We ran PBEsol on chalcopyrite AgAlTe2 (-0.8% biaxial strain in the (110) plane) (remark: doubtful) and found that its εs is 10.8.
We ran AM05+U on MgCd2Hg2Te5 (Imm2) and found that its calculated minimum direct band gap is 0.283 eV.
We ran HSE06 on Li2CdSnBr6 (R3) (-0.75% biaxial strain in the (10-10) plane) (remark: without LO-TO splitting) and found that its ω_max(Γ) is 223 cm^-1.
We ran vdW-DF-cx on YScInN3 (Imm2) and found that its electron effective mass m* is 0.40 mₑ.
When Ir5RhSi4 (C2/m) is calculated with r²SCAN+SOC, the density of states N(E) averaged over approximately EF ± 0.4 eV is 0.212 states/eV per atom.
We ran PET-OMAD-S (machine-learned potential) on In2Al4P3Sb3 (P3m1) and found that its V/N is 26.2 Å³/atom.
We ran PBEsol on antifluorite Mg2Si and found that its V/N is 21.1 Å³/atom. Experimentally, it has a volume of 21.22 Å³/atom (diffraction).
We ran HSE06 on Pb2MnTeO6 (Fm-3m) (remark: not the ground state) and found that its density ρ is 8.683 g/cc, its ⟨dNN⟩ is 2.126 Å, its unit-cell parameter a is 8.093 Å and its mean distance between the lead site and the 12 closest atoms is 2.863 Å. In experiments on it, the density is 8.643 g/cm³ (cubic, single crystal, X-ray density).
We ran r2SCAN on HfZrSiP (R3m) and found that its calculated bandgap energy is 0.00 eV.
We ran HSE06 on Sc2MoB6 (P6/mmm) (remark: doubtful: it includes the strain energy of another functional's geometry) and found that its heat of formation is -0.86 eV/atom.
We ran PBEsol on Pb5SSe2Te2 (R3m) (remark: doubtful) and found that its direction-averaged hole mass mh (harmonic mean) is 0.111 mₑ.
We ran PBEsol on K2ScInO4 (P2/m) and found that its electron effective mass m* is 0.36 mₑ.
We ran r2SCAN on TiGeN2O (Cc) and found that its direction-averaged hole mass mh (harmonic mean) is 1.928 mₑ, its maximum zone-centre vibrational frequency of the computational cell is 893.7 cm^-1 and its excess enthalpy over a mechanical mixture of Cmc21 Ge2N2O and Cmc21 Ti2N2O is 32.42 meV atom⁻¹.
When RbTlSiSe3 (P1) is calculated with SG4 (remark: doubtful: it includes the strain energy of another functional's geometry), the excess enthalpy over a mechanical mixture of P-1 Tl2SiSe3 and P-1 Rb2SiSe3 is -2.025 meV atom⁻¹.
We ran PBEsol on CuAlO2 (Pna21) and found that its softest optical mode frequency at q = 0 (negative if unstable) is 67.12 cm^-1.
We ran OFR2 on TaMo5 (Cmmm) and found that its V/N is 15.8 Å³/atom.
When CdHg5S4Te2 (P3m1) (+1% uniaxial strain along [11-20]) is calculated with Stillinger-Weber (force field), the E_strained − E_unstrained is 0.429 meV atom⁻¹ and the stress along the uniaxial loading direction (positive for tension) is 0.505 GPa.
When SrP (C2/m) is calculated with AM05 (remark: doubtful: it includes the strain energy of another functional's geometry), the heat of formation is -0.83 eV/atom.
We ran LDA on ordered Mg0.4Cd0.6Te (R-3m) and found that its density of states N(E) averaged over approximately EF ± 0.2 eV is 0.340 states/eV per atom.
We ran r²SCAN+SOC on LuAgSn (P6_3mc) (on the lattice of ScAgSn) and found that its calculated bandgap energy is 0.00 eV.
When Mo2SSe2Te (Pm) (-2% biaxial strain in the (001) plane) is calculated with HSE06+D3, the softest optical mode frequency at q = 0 (negative if unstable) is 113.6 cm^-1.
When TaPdAl (I4mm) is calculated with RPA@r²SCAN, the heat of formation is -0.55 eV/atom.
When Mg5Si (P-62m) is calculated with PBEsol (remark: doubtful: two programs disagree under PBEsol), the phonon-limited basal-plane resistivity at 300 K is 16.03 micro-ohm cm, the phonon contribution to the c-axis resistivity at 300 K is 14.27 micro-ohm cm and the electron-phonon coupling constant λ is 0.505.
When Ba4ZnCd (Cmmm) (-1.5% biaxial strain in the (001) plane) is calculated with r2SCAN, the distance from barium to the furthest atom in its first coordination sphere is 4.210 Å and the strain along the (001) plane normal is 0.779 %.